Computed values

r2SCAN+rVV10 gives Mg2SnSe4 in Pnma, No. 62 a theoretical least direct gap of 1.94 eV. r2SCANh predicts that orthorhombic MgSnN2 has a theoretical least direct gap of 2.26 eV, a density of 5.14 g/cm³ and an energy above competing phases of -103 meV/atom. In the lab, MgSnN2 (alloy, Fm-3m) shows a band gap of 2.3 eV. HSE06 gives Sc11Ga20MoO48 in F222, No. 22 a theoretical least direct gap of 2.09 eV. HSE06 gives ZnBeGe2N4 in Pc, No. 7 a theoretical least direct gap of 4.02 eV and a theoretical band gap with spin-orbit coupling of 4.02 eV.